Simulation summary

SevenNet-l3i5 (machine-learned potential) run on MoPt₂ [Immm, #71], -2% isotropic strain within the (010) plane finished: mean atomic volume = 15.3 Å³ per atom [experimental value: unstrained MoPt2 (Immm): volume = 14.77 Å³/atom (diffraction)]
HSE06 run on ferroelectric LiNbO₃ [R3c, #161] finished: calculated smallest valence-to-conduction band gap at the same k-point = 5.000 eV [experimental value: smallest direct gap = 4.12 eV (optical absorption)]
PBEsol run on FeCoPt2Ni2 [P-6m2], at 4 GPa finished: cell parameter a = 4.035 Å, cell parameter along the c axis = 5.165 Å, crystallographic density Dx = 14.19 g/cc, avg. NN distance rNN = 2.410 Å, minimum first-shell coordination distance d_min of Ni = 2.329 Å, first-shell Ni bond distance (max.) = 2.666 Å
HSE06 run on CsKVF₂Br₄ [I4̄m2, #119] finished: calculated VBM–CBM gap = 2.58 eV
PET-OMAD-S (machine-learned potential) run on Mg₃Ag₂P₂S [P4/mmm, #123] (remark: without LO-TO splitting) finished: highest optical phonon frequency at Γ = 366 1/cm
rev-vdW-DF2 run on WSe₃ [Pm3̄m, #221] finished: DOS near EF (about ±0.2 eV) = 0.713 states/eV per atom, ⟨vF⟩ = 5.743 10⁵ m/s, total energy with respect to the P4/mbm structure = 193.7 meV per atom
OFR2 run on Li₂AlBSe₄ [I4̄, #82] finished: mean atomic volume = 20.2 Å³ per atom
mBEEF run on NbVI6 [P-31m] (remark: doubtful: it includes the strain energy of another functional's geometry) finished: E_form = -0.75 eV per atom
PBEsol run on In2Al3As3Sb2 [Imm2], +0.5% biaxial strain in the (001) plane finished: hole eff. mass (directional harmonic avg.) = 0.100 mₑ, energy relative to the unstrained structure = 0.334 meV per atom, average of the two in-plane principal stresses (tension taken as positive) = 0.400 GPa
r2SCAN run on ScInS₂ [P6₃/mmc, #194], (101̄0) in-plane biaxial strain of +1%, no out-of-plane cell relaxation finished: hole eff. mass (directional harmonic avg.) = 0.311 mₑ, energy relative to the unstrained structure = 1.776 meV per atom, average of the two in-plane principal stresses (tension taken as positive) = 1.236 GPa
r2SCAN run on Mg₂Zn₃S₅ [I4̄m2, #119] finished: hole eff. mass (directional harmonic avg.) = 0.551 mₑ
PBEsol+DMFT run on YFe₂Ge₂ [I4/mmm, #139], +2.25% isotropic strain within the (001) plane finished: maximum long-time d-shell magnetic moment in the paramagnetic phase = 0.485 Bohr magnetons, maximum equal-time d-shell moment = 1.797 Bohr magnetons, m*/m_band = 1.545
SevenNet-l3i5 (machine-learned potential) run on ZnGeP2 [Pmm2] finished: energy relative to the ordered I4̄2d structure = 12.76 meV per atom
PBEsol run on Cd₃LaZr₂ [P4/mmm, #123] finished: mean atomic volume = 22.4 Å³ per atom
LDA run on LuAgOSe [P4/nmm, #129] finished: calculated VBM–CBM gap = 0.88 eV
HSE06 run on Sn₂LaPt [Cmcm, #63] finished: mean atomic volume = 24.4 Å³ per atom
r2SCAN run on cubic ZrCuF6 [Fm-3m] finished: crystallographic density Dx = 3.455 g/cc, cell parameter a = 8.024 Å, mean bond length between the Cu site and its 6 nearest neighbours = 1.999 Å
r2SCAN run on Sc₂O₃ [P6₃/mmc, #194], at the lattice parameters of Ga₂O₃ finished: Voigt–Reuss–Hill shear modulus = 65.28 GPa, Hill Young's modulus EH = 184.5 GPa, single-crystal elastic constant C11 = 519.1 GPa, single-crystal elastic constant C12 = 447.9 GPa, single-crystal elastic constant C13 = 216.8 GPa [experimental value: Sc2O3 (Ia-3): shear modulus = 90.5 GPa (on a polycrystal); unstrained Sc2O3 (Ia-3): Young's modulus = 229 GPa (powder, sonic resonance)]
r2SCAN run on 2H-LiTaS2 [P63/mmc] finished: conduction-band effective mass = 0.50 mₑ
AK13 run on In2GaAlN4 [Amm2] finished: strong optical absorption onset E_onset at 10 μm⁻¹ = 2.992 eV, reflectance R at λ = 589 nm = 18.37 %, real part of the complex refractive index at 589 nm = 2.474, k at 589 nm = 0.232, real part of the complex refractive index at 193 nm = 2.377, k at 193 nm = 1.087
v2-sregTM run on LaCuNb₂O₇Br [P4/mmm, #123] finished: DOS near EF (about ±0.4 eV) = 0.186 states/eV per atom
r2SCAN run on Ba₂SrCaP₂O [Cmme, #67] finished: hole eff. mass (directional harmonic avg.) = 0.345 mₑ, energy relative to the ordered Immm structure = -7.889 meV per atom
AM05 run on Ba2Pd4AuBi3 [P-4m2], on the lattice of Ba2Pd4AuSb3 finished: DOS near EF (about ±0.2 eV) = 0.449 states/eV per atom
HSE06 run on NbRh2Co [P4/mmm] finished: Debye temperature ΘD from the average sound velocity = 531.1 K